{"formula": "UMn", "sg": "I213", "xc": "r2SCAN, at 300 K with vibrations", "V(300 K) from r2SCAN with phonon contributions [Å3/atom]": 17.78}
{"formula": "Ruddlesden-Popper Ba₂ZrO₄", "xc": "r2SCAN, at 300 K with vibrations", "V(300 K) from r2SCAN with phonon contributions [Å3/atom]": 17.14, "experimental value": "volume 17.16 Å³/atom (diffraction)"}
{"formula": "monoclinic Ga₂O₃", "xc": "r2SCAN, at 300 K with vibrations", "V(300 K) from r2SCAN with phonon contributions [Å3/atom]": 10.60, "experimental value": "volume 10.44 Å³/atom (273 K, diffraction)"}
{"formula": "Cu2 S1 Se2 Si1", "sg": "Cmc2₁", "xc": "r2SCAN, at 300 K with vibrations", "V(300 K) from r2SCAN with phonon contributions [Å3/atom]": 19.73}
{"formula": "ilmenite-type CuVO₃", "sg": "R3̄", "xc": "r2SCAN+rVV10, at 300 K with vibrations", "V(300 K) from r2SCAN with phonon contributions [Å3/atom]": 9.90}
{"formula": "Ca2 Pr1 Si4", "sg": "Immm", "xc": "r2SCAN, at 300 K with vibrations", "V(300 K) from r2SCAN with phonon contributions [Å3/atom]": 22.66}
{"formula": "B2 Ni5 Y1", "sg": "Immm", "xc": "r2SCAN, at 300 K with vibrations", "V(300 K) from r2SCAN with phonon contributions [Å3/atom]": 11.15}
{"formula": "Ba2 Li1 O6 Os1", "sg": "Fm3̄m", "xc": "r2SCAN, at 300 K with vibrations", "V(300 K) from r2SCAN with phonon contributions [Å3/atom]": 13.58, "experimental value": "volume 13.31 Å³/atom (diffraction)"}
{"formula": "Co3NiSi8", "sg": "Pm-3m", "xc": "r2SCAN, at 300 K with vibrations", "V(300 K) from r2SCAN with phonon contributions [Å3/atom]": 12.70}
{"formula": "N6 Y5 Zr1", "sg": "C2/m", "xc": "r2SCAN, at 300 K with vibrations", "V(300 K) from r2SCAN with phonon contributions [Å3/atom]": 14.23}
{"formula": "Lu1 Os2 Si2", "sg": "I4/mmm", "xc": "r2SCAN, at 300 K with vibrations", "V(300 K) from r2SCAN with phonon contributions [Å3/atom]": 16.40}
{"formula": "SrPrCoO4", "sg": "I4mm", "xc": "r2SCAN, at 300 K with vibrations", "V(300 K) from r2SCAN with phonon contributions [Å3/atom]": 12.66}
{"formula": "Mg23 Sr6", "sg": "Fm3̄m", "xc": "r2SCAN, at 300 K with vibrations", "V(300 K) from r2SCAN with phonon contributions [Å3/atom]": 29.06, "experimental value": "volume 28.60 Å³/atom (diffraction)"}
{"formula": "C2 Si1 Ti3", "sg": "P6₃/mmc", "xc": "r2SCAN, at 300 K with vibrations", "V(300 K) from r2SCAN with phonon contributions [Å3/atom]": 12.13, "experimental value": "volume 11.89 Å³/atom (diffraction)"}
{"formula": "As6 Cr1 Fe2", "sg": "P2/m", "xc": "r2SCAN, at 300 K with vibrations", "V(300 K) from r2SCAN with phonon contributions [Å3/atom]": 16.22}
{"formula": "romarchite (SnO)", "xc": "r2SCAN+rVV10, at 300 K with vibrations", "V(300 K) from r2SCAN with phonon contributions [Å3/atom]": 17.48, "experimental value": "volume 17.48 Å³/atom (diffraction)"}
{"formula": "Ag2 Be1 Ge1 O4", "sg": "I4̄", "xc": "r2SCAN, at 300 K with vibrations", "V(300 K) from r2SCAN with phonon contributions [Å3/atom]": 11.92}
{"formula": "Al1 Ni4 Si3", "sg": "R3", "xc": "r2SCAN, at 300 K with vibrations", "V(300 K) from r2SCAN with phonon contributions [Å3/atom]": 11.39}
{"formula": "Al2 Ge2 O7", "sg": "C2/c", "xc": "r2SCAN, at 300 K with vibrations", "V(300 K) from r2SCAN with phonon contributions [Å3/atom]": 11.55, "experimental value": "volume 11.39 Å³/atom (diffraction)"}
{"formula": "zinc-blende BeS", "sg": "F-43m", "xc": "r2SCAN+rVV10, at 300 K with vibrations", "V(300 K) from r2SCAN with phonon contributions [Å3/atom]": 14.52}
{"formula": "benitoite-type BaTiSi₃O₉", "xc": "r2SCAN, at 300 K with vibrations", "V(300 K) from r2SCAN with phonon contributions [Å3/atom]": 13.52, "experimental value": "volume 13.31 Å³/atom (diffraction)"}
{"formula": "Sc2SnC", "sg": "P63/mmc", "xc": "r2SCAN, at 300 K with vibrations", "V(300 K) from r2SCAN with phonon contributions [Å3/atom]": 18.45}
{"formula": "MgAl₂O₄ spinel", "xc": "r2SCAN, at 300 K with vibrations", "V(300 K) from r2SCAN with phonon contributions [Å3/atom]": 9.55, "experimental value": "volume 9.87 Å³/atom (diffraction)"}
{"formula": "spinel Cu2GeO4", "sg": "I41/amd", "xc": "r2SCAN, at 300 K with vibrations", "V(300 K) from r2SCAN with phonon contributions [Å3/atom]": 10.92}